1. BePbZn2S4 (I-42m): B3LYP+SOC V/N 22.0 Å³ per atom
2. Cs3Au2Br (Immm, No. 71): HSE V/N 51.2 Å³ per atom
3. HfSn2O6 (P-31m), +2.4% uniaxial strain along [0001]: LC-ωPBE V/N 12.0 Å³ per atom
4. LuIr (P63/mmc, No. 194), +2.4% uniaxial strain parallel to [0001]: r²SCAN V/N 21.5 Å³ per atom; vs experiment: unstrained LuIr (Pm-3m): volume = 18.50 Å³/atom (diffraction)
5. Fe4TiSi3 (P4/mmm): SevenNet-0 (machine-learned potential) V/N 11.1 Å³ per atom
6. Cu3Si (Pm-3m): MACE-MPA-0 (machine-learned potential) V/N 12.0 Å³ per atom
7. CaZrHf2O7 (C2, No. 5), +1% (001) biaxial strain: r²SCAN V/N 15.6 Å³ per atom
8. ordered AlP0.25As0.75 (R3m, No. 160), +1% (0001) biaxial strain: GFN1-xTB (tight binding) V/N 21.9 Å³ per atom
9. RbCdAsBr3Cl3 (P1, No. 1): GGA-PBEsol V/N 32.8 Å³ per atom
10. Pd2AgZn (P4/mmm): BLYP V/N 16.5 Å³ per atom
11. ordered Cs0.5Rb0.5Ga0.5In0.5O2 (P2/m, No. 10): GGA-PBEsol V/N 15.0 Å³ per atom
12. B2NP (P3m1), +3% biaxial strain in the (10-10) plane: GGA-PBEsol V/N 9.1 Å³ per atom
13. V3GaC2 (P63/mmc, No. 194): HSE V/N 10.6 Å³ per atom
14. 2H-SnS2 (P-3m1), -0.8% biaxial strain in the (10-10) plane: HSE06+D3 V/N 23.0 Å³ per atom
15. NaCaAt3 (P63/mmc, No. 194), at 3 gigapascals: GAM V/N 42.6 Å³ per atom
16. Ni2B (I4/mcm, No. 140): r²SCAN V/N 8.5 Å³ per atom; vs experiment: volume = 8.82 Å³/atom (diffraction)
17. SrCd5 (P6/mmm, No. 191): HSE V/N 26.5 Å³ per atom
18. Zr3C2N (P-3m1): OFR2 V/N 12.6 Å³ per atom
19. CrB-type YGe, +0.8% (001) biaxial strain: PET-OMAD-S (machine-learned potential) V/N 22.3 Å³ per atom
20. CsCl-type PdCu, at 16 gigapascals: PET-OMAD-S (machine-learned potential) V/N 12.0 Å³ per atom; vs experiment: PdCu (Pm-3m) at ambient pressure: volume = 13.34 Å³/atom (diffraction)
21. Pd7Cd (Fm-3m, No. 225), +1.2% uniaxial strain parallel to [110]: MACE-MPA-0 (machine-learned potential) V/N 16.1 Å³ per atom
22. ordered PtGeTe0.25S0.75 (R3, No. 146): PET-MAD-S 1.6 (machine-learned potential) V/N 18.2 Å³ per atom
23. LuScZnIn (I4/mmm, No. 139): HSE V/N 21.9 Å³ per atom
24. Mn3CuN (P-4m2): r²SCAN V/N 12.1 Å³ per atom